Calculated properties

formula; symmetry; case; theory; remark; result; observed
orthorhombic perovskite barium titanate; -; -1% (001) biaxial strain; GGA-PBE; -; "unit-cell parameter a 3.932 angstrom; b 5.716 angstrom; cell parameter along the c axis 5.850 angstrom; ρ 5.890 g/cm^3; avg. NN distance rNN 2.063 angstrom; d_min(Ba–first shell) 2.783 angstrom"; "BaTiO3 (Amm2): a = 3.99, b = 5.669, c = 5.682 Å (diffraction, on the paper's own axes); unstrained BaTiO3 (perovskite, P4mm): density 6.02 g/cm³"
MnFePdNi5; Amm2, No. 38; -3.6% [010] uniaxial strain; MACE-MPA-0 (machine-learned potential); -; atomic volume 12 A^3/atom; -
MoCo2Al; Fm-3m, No. 225; +3% [001] uniaxial strain; LDA; -; "ρ 8.380 g/cm^3; avg. NN distance rNN 2.494 angstrom; d_min(Al–first shell) 2.494 angstrom; distance from aluminum to the furthest atom in its first coordination sphere 2.494 angstrom; mean transverse strain ε_trans -1.597 %"; -
Y5Si3; P63/mcm; -1.5% uniaxial strain along [0001]; GGA-PBEsol; -; "mean density of states in a window of roughly ±0.4 eV centred on EF 0.693 states/eV per atom; ΔE vs. the undeformed cell 2.041 meV/atom; uniaxial stress σ (positive in tension) -1.815 GPa"; -
Ba4BiSb; I4mm, No. 107; -1% (001) biaxial strain; AM05; -; "ΔE vs. the undeformed cell 1.395 meV/atom; direction-averaged in-plane stress σip (positive for tension) -0.493 GPa"; -
C (carbon); Fd-3m, No. 227; strained +1.8% in shear between [110] and [001]; PET-OMat-S (machine-learned potential); -; "ΔE vs. the undeformed cell 3.183 meV/atom; shear stress 9.856 GPa"; -
ordered Sn0.5Ge0.5O2; I4_1md, No. 109; -; GGA-PBEsol; without LO-TO splitting; highest Γ-point phonon frequency 798 cm^-1; -
FeNiCdZn; Pmm2; -1.2% biaxial strain in the (001) plane; revPBE; -; "mean density of states in a window of roughly ±0.2 eV centred on EF 0.598 states/eV per atom; Fermi velocity averaged over the Fermi surface 3.553 10⁵ m/s; spin polarisation in the vicinity of the Fermi level -48.25 %; maximum local spin moment 2.707 μB"; -
SVO4F; Pnma, No. 62; -; PBE+U; -; maximum local spin moment 1.900 μB; -
Pb2NiWO6 (lead nickel tungstate); I4/m, No. 87; -; GGA-PBE; doubtful; orientationally averaged effective hole mass (harmonic average) 2.504 mₑ; -
LaFeO3 (lanthanum ferrite); R-3c, No. 167; under an applied pressure of 3 GPa; GGA-PBEsol; -; "mean density of states in a window of roughly ±0.2 eV centred on EF 0.557 states/eV per atom; spin polarisation in the vicinity of the Fermi level -60.46 %; maximum local spin moment 2.482 μB"; LaFeO3 (orthorhombic perovskite, Pnma) at ambient pressure: ordered moment 4.6 μB (for Fe)
SnF2 (stannous fluoride); Fm-3m, No. 225; lattice parameters set to PbF2 values; HSE06@PBE; -; calculated smallest valence-to-conduction band gap at the same k-point 4.536 eV; -
ordered Sn0.5Si0.5O2; Cmmm, No. 65; under biaxial strain of +2.4% in the (001) plane, other dimensions fixed; rigid-ion Morse (force field); -; "ΔE vs. the undeformed cell 20.66 meV/atom; direction-averaged in-plane stress σip (positive for tension) 12.86 GPa"; -
Zr2GeSiS2; P-4m2, No. 115; +0.8% (001) biaxial strain; BLYP; -; atomic volume 19 A^3/atom; -
ordered Sn0.2Ge0.1Si0.7; Imm2, No. 44; -; GGA-PBEsol; -; "G_Hill 45.85 GPa; VRH-averaged elastic modulus E 114.7 GPa; VRH Poisson's ratio 0.251; Vickers hardness predicted by an empirical model 6.923 GPa; longitudinal wave velocity of the polycrystalline aggregate 6.111 km/s; polycrystalline shear wave velocity 3.526 km/s"; -
Ag5CuBi2; Pmm2, No. 25; -; LAK; doubtful: it includes the strain energy of another functional's geometry; formation energy 0.2 eV/atom; -
Na2TaNbO6; R-3, No. 148; [0001] axis strained by -3%, remaining dimensions unchanged; LDA; doubtful; orientationally averaged effective hole mass (harmonic average) 4.427 mₑ; -
B1 gallium arsenide; -; -; PBE+D4; -; "mean density of states in a window of roughly ±0.2 eV centred on EF 0.545 states/eV per atom; Fermi velocity averaged over the Fermi surface 9.586 10⁵ m/s; total energy per atom referenced to the zinc-blende (B3) structure 243.6 meV/atom"; -
MgZn2O3; P3m1; +1.5% biaxial strain in the (10-10) plane; HSE06@PBE; -; calculated smallest valence-to-conduction band gap at the same k-point 2.894 eV; MgZn2O3 (alloy, P63mc): band gap 3.99 eV (film, optical transmission)
TiMoN2; P-6; +0.8% biaxial strain in the (0001) plane; PET-OMat-S (machine-learned potential); -; "ΔE vs. the undeformed cell 2.434 meV/atom; direction-averaged in-plane stress σip (positive for tension) 4.458 GPa"; -
Mo2S2SeTe; P3m1, No. 156; -1% (0001) biaxial strain; GW (G0W0@PBE); -; calculated smallest valence-to-conduction band gap at the same k-point 1.624 eV; -
SiVN2F2; Pm, No. 6; -; PET-OMat-S (machine-learned potential); -; "G_Hill 27.82 GPa; VRH-averaged elastic modulus E 67.60 GPa"; -
LiSbO3 (lithium antimonate); R-3, No. 148; -3% (11-20) biaxial strain; SCAN; -; calculated band-gap energy 3.7 eV; -
ordered Hf0.25Zr0.75O2; I-42m, No. 121; -3.6% (001) biaxial strain; PBE0; -; calculated band-gap energy 6.9 eV; -
Sr2HfMnO6; P4/mmm, No. 123; -; GGA-PBEsol; not the ground state; atomic volume 12 A^3/atom; -
Sc2O3 (scandium oxide); R3m, No. 160; -; GGA-PBE; -; calculated smallest valence-to-conduction band gap at the same k-point 3.567 eV; Sc2O3 (cubic, Ia-3): band gap 6.0 eV
Co2Pd; P4/mmm, No. 123; -; GGA-PBEsol; -; calculated band-gap energy 0.0 eV; -
Ga2CS; P3m1, No. 156; -; GGA-PBEsol; -; static dielectric constant ε0 13; -
Cd2HgS3; Imm2, No. 44; -; GGA-PBEsol; -; atomic volume 25 A^3/atom; -
zabuyelite (Li2CO3); C2/c; -1.5% biaxial strain in the (100) plane; GGA-PBE; -; "unit-cell parameter a 8.414 angstrom; b 4.941 angstrom; cell parameter along the c axis 6.224 angstrom; ρ 2.067 g/cm^3; avg. NN distance rNN 1.495 angstrom; d_min(Li–first shell) 1.895 angstrom"; "Li2CO3 (C2/c): a = 8.345, b = 4.975, c = 6.16 Å (4 K, neutron powder diffraction, on the paper's own axes); unstrained Li2CO3 (C2/c): density 2.111 g/cm³ (298 K)"
Tl3Ga3Se4Te2; -; two-dimensional crystal; HSE06@PBE; -; calculated band-gap energy 1.2 eV; -
V6PtPd; Pm-3; +1.5% biaxial strain in the (001) plane, other dimensions held; MACE-MPA-0 (machine-learned potential); -; "ΔE vs. the undeformed cell 7.561 meV/atom; direction-averaged in-plane stress σip (positive for tension) 5.588 GPa"; -